Simulation summary

- Mg4Zn3CdSe8 (C2, No. 5), [001] axis strained uniaxially by +4.5%: PBEsol CBM effective mass 0.14 m_0
- Ni3Co (P63/mmc), +2.4% biaxial strain in the (0001) plane, other dimensions held: PET-OMat-S (machine-learned potential) E_strain 17.09 meV/atom, ⟨σ_∥⟩ (tension positive) 9.907 GPa
- Sn2PtTe6 (P-3m1, No. 164): HSEsol calculated band gap E_g 0.00 eV
- UCuP2 (I4/mmm, No. 139), +1.5% biaxial strain parallel to (001): PBEsol+SOC (remark: doubtful) total magnetic moment per atom 0.24 μB per atom [lab value: UCuP2 (I4/mmm): net moment = 0.245 μB/atom (by magnetic measurements, on a single crystal)]
- CsCdSb (P63mc, No. 186): HSE06 calculated E_g (direct) 0.374 eV
- Ag2CuAl2 (I4/mmm, No. 139): PBEsol (remark: without LO-TO splitting) ω_max(Γ) 301 1/cm
- 4Hb-tantalum(IV) selenide, [11-20] axis strained uniaxially by -0.8%: r2SCAN+D3(BJ) unit-cell edge length c 25.25 Å, calculated density 8.605 g/cm³, mean nearest-neighbour distance 2.588 Å, d_min(Se–first shell) 2.585 Å, maximum first-shell Se–neighbour separation r_max 2.598 Å, mean ε_trans 0.158 % [lab value: unstrained TaSe2 (2H, P63/mmc): density = 8.66 g/cm³; unstrained TaSe2 (P63/mmc): a = 3.455, c = 25.149 Å (diffraction)]
- Sr6As3P (Cm): HSE06 calculated E_g (direct) 1.505 eV
- CuGa4AlTe8 (P-42m, No. 111), +3% uniaxial deformation along [001], cell otherwise fixed: PBEsol median optical transition energy 3.030 eV, E_strain 4.115 meV/atom, longitudinal stress in uniaxial tension (+) or compression (−) 1.495 GPa
- Ca3HfMn2O9 (P-3m1, No. 164), lattice parameters set to Sr3HfMn2O9 values: HSE06 mean nearest-neighbour distance 2.027 Å, mean distance d_avg of the 12 nearest atoms from the Ca site 2.754 Å
- NbPt4S4Se6 (P3m1, No. 156): HSE06+D3(BJ) calculated band gap E_g 0.00 eV
- BaMoS4 (I41/a, No. 88), +2.4% biaxial strain parallel to (001): r²SCAN volume per atom 29.2 Å³/atom
- Mo3WS12 (Cm, No. 8): HSE06 strong-absorption onset (α = 10 μm⁻¹) 1.977 eV, optical reflectivity at a wavelength of 589 nm 36.66 %, n(589 nm) 3.931, Im(ñ) at 589 nm 0.713, n(193 nm) 1.585, Im(ñ) at 193 nm 1.742
- TiCoNiZn (F-43m, No. 216): LDA (VWN) density of states within about 0.2 eV of the Fermi energy 0.883 states/eV per atom, average Fermi velocity 2.738 10⁵ m/s
- Ca2Ni6SnC (R-3m, No. 166), -2.4% biaxial strain parallel to (0001): SevenNet-0 (machine-learned potential) volume per atom 15.3 Å³/atom
- C6H2Br4 (P21/c, No. 14): rVV10 formation energy from the elements -0.07 eV/atom
- Ag2GeTe3 (Cmc21), -1.5% biaxial strain in the (100) plane: HSE06 a-axis length 13.58 Å, b 7.642 Å, unit-cell edge length c 7.179 Å, calculated density 5.984 g/cm³, mean nearest-neighbour distance 2.637 Å, d_min(Te–first shell) 2.555 Å
- TlBiS (C2/m): LDA (remark: doubtful: it includes the strain energy of another functional's geometry) formation energy from the elements -0.16 eV/atom
- RuCu11 (C2/m, No. 12): HSE06 calculated band gap E_g 0.00 eV
- barium zirconium oxide (BaZrO3) (I4/mcm, No. 140): HSE06 calculated band gap E_g 4.75 eV [lab value: BaZrO3 (perovskite, Pm-3m): band gap = 5.0 eV (powder, optical spectroscopy)]
- Bi3SbO2S4 (Cm, No. 8), at 4.5 GPa: PBEsol CBM effective mass 0.24 m_0
- GaSnBi2 (Fm-3m, No. 225): HSE12s+SOC (remark: without LO-TO splitting) ω_max(Γ) 79 1/cm
- CaNiO3 (Pm-3m, No. 221): HSE06 (remark: doubtful) density of states within about 0.2 eV of the Fermi energy 0.335 states/eV per atom, Voigt–Reuss–Hill shear modulus 57.16 GPa, VRH-averaged elastic modulus E 152.8 GPa, elastic tensor component C11 226.0 GPa, elastic tensor component C12 120.3 GPa, elastic tensor component C44 60.23 GPa
- CaTa2Sb2O11 (Cm): r²SCAN CBM effective mass 0.51 m_0
- infinite-layer LaNiO2, [001] axis strained uniaxially by +0.8%: PBEsol+SOC total magnetic moment per atom 0.03 μB per atom
- CsRbH2 (P4/mmm, No. 123), +2.4% biaxial strain parallel to (110): PET-MAD-S 1.6 (machine-learned potential) E_strain 3.028 meV/atom, ⟨σ_∥⟩ (tension positive) 0.754 GPa
- PbLiSeF (P4/nmm): r²SCAN volume per atom 19.1 Å³/atom
- CaCuO2 (Cmmm), -3% biaxial strain in the (010) plane: MACE-MPA-0 (machine-learned potential) volume per atom 11.5 Å³/atom
- Pb2SnZr3O9 (P4/mmm, No. 123): PBE0 calculated E_g (direct) 3.822 eV
- Ca2ScCu4Ge3 (P-4m2): PBEsol (remark: without LO-TO splitting) ω_max(Γ) 254 1/cm
- Y2RePt3Si4 (P-4m2, No. 115), +3% biaxial strain parallel to (001): PET-MAD-S 1.6 (machine-learned potential) E_strain 15.18 meV/atom, ⟨σ_∥⟩ (tension positive) 4.923 GPa
- Ti3Nb2C4 (C2/m), -2.4% biaxial strain in the (010) plane: r²SCAN a-axis length 9.985 Å, b 3.153 Å, unit-cell edge length c 7.373 Å, calculated density 6.185 g/cm³, mean nearest-neighbour distance 2.094 Å, d_min(Nb–first shell) 2.125 Å